Calculated properties

Y₂AsPS₈ in I4̄m2; SevenNet-l3i5 (machine-learned potential) (remark: without LO-TO splitting); ω_max(Γ) 478 1/cm
AlGaNP in Pmm2; DFT-PBE; a-axis lattice constant 3.510 angstrom; unit cell dimension b 3.573 angstrom; c-axis length 4.948 angstrom; ρ_calc 3.792 g/cc; mean nearest-neighbor separation 2.084 angstrom; shortest P nearest-neighbour distance 2.291 angstrom
pyrochlore Mo₂Gd₂O₇, +1% axial strain in the [001] direction; DFT-PBEsol; magnetic moment 1.6 Bohr magnetons per atom; vs experimental value: unstrained Mo2Gd2O7 (cubic pyrochlore, Fd-3m): saturation moment per atom = 1.436 μB (powder, 2.5 K, magnetisation)
HgGeTe₂, atomically thin sheet, both in-plane lattice constants changed by +1.2%; DFT (LDA) (remark: doubtful); work function 5.2 eV
zinc-blende CdSe in F-43m, +3% uniaxial strain along [001]; revPBE+D3(BJ); min. optical phonon freq. at Γ (imag. as negative) 167.3 1/cm
AlGa₂P₃ in P3m1, -2.4% axial strain in the [11̄00] direction; PET-OMat-S (machine-learned potential); average volume per atom 21 Å^3/atom
hexagonal rubidium arsenide; MACE-MPA-0 (machine-learned potential) (remark: without LO-TO splitting); ω_max(Γ) 98 1/cm
W₂NbS₃Se₃, atomically thin sheet; DFT-PBE (remark: doubtful); work function 5.8 eV
β-silicon nitride, ε_biax = -0.5% in the (0001) plane; PET-OMat-S (machine-learned potential); average volume per atom 11 Å^3/atom; vs experimental value: unstrained Si3N4 (P63/m): volume = 10.40 Å³/atom (295 K, diffraction)
AgFeH4 in Cmmm; rev-vdW-DF2; ρ_calc 5.574 g/cc; mean nearest-neighbor separation 1.708 angstrom; a-axis lattice constant 6.007 angstrom; unit cell dimension b 6.326 angstrom; c-axis length 2.630 angstrom; average distance from the Ag site to its 4 nearest neighbors 1.882 angstrom
Nb₂TiN₃ in P4/mmm; PET-OMat-S (machine-learned potential); average volume per atom 11 Å^3/atom
1T-TiSe2 in P-3m1, -0.5% biaxial strain in the (0001) plane; PBE+D3(BJ); a-axis lattice constant 3.464 angstrom; c-axis length 5.873 angstrom; ρ_calc 5.599 g/cc; mean nearest-neighbor separation 2.538 angstrom; shortest Ti nearest-neighbour distance 2.538 angstrom; longest Ti bond length in the first coordination shell 2.538 angstrom; vs experimental value: unstrained TiSe2 (1T, P-3m1): a = 3.536, c = 6.021 Å (powder X-ray diffraction); unstrained TiSe2 (hexagonal, P-3m1): density = 5.26 g/cm³
Cd₅SeTe₄ in I4̄, +1.5% axial strain in the [110] direction; DFT-PBEsol; hole effective mass (harmonic mean over directions) 0.136 mₑ; total energy per atom referenced to zero strain 0.723 meV/atom; stress along the uniaxial loading direction (positive for tension) 0.511 GPa
InGa₂B₃N₆ in P3m1; DFT-PBE; average volume per atom 9 Å^3/atom
ZrLi₂SO₆ in R3; DFT-PBEsol (remark: doubtful: two programs disagree under PBEsol); ΔHf -2.0 eV atom⁻¹
TaBiPb₂O₆ in P4/mmm; PW91; calculated E_gap 0.0 eV